Simulation summary

According to r²SCAN with independent particles and G0W0's gap, at 589 nm, NaSH (sodium sulfhydrate) [No. 11] (gap: G0W0, wavelength: 589, thickness: 500) has a refractive index at 589 nm, if that lies below the direct gap of 1.74 and a birefringence at 589 nm, if that lies below the direct gap of 0.022.

At the r²SCAN level, Ba$_3$Mn$_2$Ni$_4$P$_6$ [No. 139] shows a computed band gap of 0.0 eV.

According to PBE, BaRu$_2$Ge$_2$ [No. 139] has a formation energy of -0.4 eV per atom.

According to the RPA on the volume (on PBEsol's orbitals), CuBeInS$_3$ [No. 4] has a volume by the RPA of 18.47 Å³ per atom.

According to r²SCAN, Ba2Al5Si3 [P4mm] (no spin) has a shear modulus of 28 GPa and a Young's modulus of 71 GPa.

According to PBE, Zr4V8N7 [Cmm2] has a net magnetic moment of 0.0 μB per atom.

At the r²SCAN+U level, CdCoTc2O6 [R-3] shows a computed least direct gap of 1.42 eV.

In the lab, Eu2SiO4 (P21/c) shows an ordered moment of 6.36 μB (for Eu, saturation magnetization per Eu ion). In the lab, Eu2SiO4 (orthorhombic, Pnma) shows a saturation moment per atom of 1.71 μB (powder, 0 K). According to r²SCAN, Eu$_2$SiO$_4$ (europium(II) orthosilicate) [No. 11] has a largest atomic moment of 6.77 μB, a magnetisation of 1.60 T and a lead of parallel spins over the best other order of 4 meV per magnetic atom.

According to PBE, defect chalcopyrite cadmium gallium sulfide [No. 82] has a formation energy of -0.7 eV per atom.

At the r²SCAN+rVV10 level, GaRuCl$_7$ [No. 2] shows a volume of 24 Å³ per atom.

According to r²SCAN, CsPb6 [Fm-3] has a volume of 51 Å³ per atom.

At the r²SCAN level, SrFeO$_3$ (strontium ferrate(IV)) [No. 160] shows a volume of 12 Å³ per atom.

According to HSE06, CrRuP$_4$ [No. 10] has a computed band gap of 0.8 eV.

According to PBEsol+DMFT at 600 K with a fixed double counting, Ni$_4$RhH$_4$ [No. 87] has a magnetic ions' share of the states at the poorer edge of the gap by DMFT, taken as 0 if there is no gap or a wide band sets it of 0.0 %.

At the r²SCAN level, NaPd$_3$Si$_2$ [No. 44] shows a net magnetic moment of 0.0 μB per atom.

At the r²SCAN level, Sc$_2$CrFeSi$_2$ [No. 11] shows a formation energy of -0.6 eV per atom.